{"formula": "Nb2S3Te", "case": "freestanding sheet, +0.8% uniaxial strain along the shortest lattice vector", "xc": "mBEEF", "calculated VBM–CBM gap [eV]": 0.00}
{"formula": "CrMn2", "sg": "Fd-3m", "case": "on the lattice of WMn2", "xc": "WC", "calculated VBM–CBM gap [eV]": 0.00}
{"formula": "HfPbS3", "sg": "R3c", "case": "biaxial ε∥ = -1.6%, (0001) plane", "xc": "r2SCAN meta-GGA", "calculated VBM–CBM gap [eV]": 1.37}
{"formula": "CH7In3O", "sg": "P-1", "xc": "HSE06+D3(BJ)", "calculated VBM–CBM gap [eV]": 2.35}
{"formula": "La2FeGe4", "sg": "Amm2", "xc": "HSE06 hybrid DFT", "calculated VBM–CBM gap [eV]": 0.00}
{"formula": "Li2ThAs2", "sg": "P-3m1", "xc": "DFT (PBEsol)", "calculated VBM–CBM gap [eV]": 1.03}
{"formula": "WZr4", "sg": "I4/m", "case": "fixed Ta4W cell", "xc": "HSE06 hybrid DFT", "calculated VBM–CBM gap [eV]": 0.00}
{"formula": "NaMgBiI6", "sg": "P312", "xc": "AM05", "calculated VBM–CBM gap [eV]": 2.56}
{"formula": "Ti5Ir", "sg": "P4/mmm", "xc": "r²SCAN+D3(BJ)-ATM", "calculated VBM–CBM gap [eV]": 0.00}
{"formula": "antiperovskite AlCTi3", "xc": "rSCAN", "calculated VBM–CBM gap [eV]": 0.00}
{"formula": "Cd2GeS6Sn", "sg": "R3", "xc": "HSE12s", "calculated VBM–CBM gap [eV]": 1.34}
{"formula": "AuIn3Zr2", "sg": "R-3m", "xc": "HSE06 hybrid DFT", "calculated VBM–CBM gap [eV]": 0.00}
{"formula": "CrPt6Ru2", "sg": "C2/m", "case": "fixed CrRu2Rh6 cell", "xc": "HSE06 hybrid DFT", "calculated VBM–CBM gap [eV]": 0.00}
{"formula": "Te8Ti3V", "sg": "R-3m", "xc": "rev-vdW-DF2", "calculated VBM–CBM gap [eV]": 0.00}
{"formula": "S2Se2Sn5Te", "sg": "R3m", "xc": "HSE06 hybrid DFT", "calculated VBM–CBM gap [eV]": 0.35}
{"formula": "RuSe2", "sg": "P-3m1", "xc": "HSE06 hybrid DFT", "calculated VBM–CBM gap [eV]": 0.00, "experimental value": "RuSe2 (Pa-3): band gap 0.76 eV (single crystal, optical absorption)"}
{"formula": "Ga5Ni2Pt2Ru", "sg": "P4mm", "case": "pressure: 6 GPa", "xc": "HSE06 hybrid DFT", "calculated VBM–CBM gap [eV]": 0.00}
{"formula": "Co6GaAl5", "sg": "Cmmm", "case": "+0.5% biaxial strain in the (001) plane", "xc": "HISS", "calculated VBM–CBM gap [eV]": 0.00}
{"formula": "AgAuS4SiZn", "sg": "I-4", "case": "biaxial ε∥ = +1%, (001) plane", "xc": "HSE06 hybrid DFT", "calculated VBM–CBM gap [eV]": 1.92}
{"formula": "thortveitite-type O7V2Zn2", "case": "biaxial ε∥ = -4.5%, (001) plane", "xc": "PBEsol+DMFT", "calculated VBM–CBM gap [eV]": 2.58}
{"formula": "ScV2", "sg": "P6/mmm", "xc": "PBEsol+DMFT", "calculated VBM–CBM gap [eV]": 0.00}
{"formula": "HfRh3Zr2", "sg": "Immm", "case": "-1.5% biaxial strain parallel to (001), zero out-of-plane strain", "xc": "DFT (PBEsol)", "calculated VBM–CBM gap [eV]": 0.00}
{"formula": "Ca3SiO", "sg": "Pnma", "case": "-2.25% uniaxial strain along [100]", "xc": "PBE0", "calculated VBM–CBM gap [eV]": 1.16, "experimental value": "unstrained Ca3SiO (Pnma): band gap 0.87 eV (powder, diffuse reflectance)"}
{"formula": "CS2", "sg": "Pa-3", "xc": "HSE06+D3", "calculated VBM–CBM gap [eV]": 4.44}
{"formula": "AuSb3Sr2Zn2", "sg": "P63/mmc", "case": "pressure: 0.5 GPa", "xc": "vdW-DF2", "calculated VBM–CBM gap [eV]": 0.00}
{"formula": "Ge3Mo2", "sg": "C2/m", "xc": "N12", "calculated VBM–CBM gap [eV]": 0.00}
{"formula": "Cd4SSe2Te", "sg": "Amm2", "case": "pressure: 4 GPa", "xc": "vdW-DF-cx", "calculated VBM–CBM gap [eV]": 0.31}
{"formula": "CdPd6", "sg": "R-3", "xc": "HISS", "calculated VBM–CBM gap [eV]": 0.00}
{"formula": "Ge2Ni3RuSi2", "sg": "Amm2", "xc": "MS2", "calculated VBM–CBM gap [eV]": 0.00}
{"formula": "CuGa2PS2", "sg": "I-4m2", "case": "+3% axial strain in the [001] direction", "xc": "TM", "calculated VBM–CBM gap [eV]": 0.65}
{"formula": "CdMg2Te4Zn", "sg": "Pmm2", "xc": "AM05", "calculated VBM–CBM gap [eV]": 1.50}
{"formula": "C4H6N4O3Se2", "sg": "P-1", "case": "biaxial ε∥ = -0.8%, (100) plane", "xc": "HISS", "calculated VBM–CBM gap [eV]": 4.64}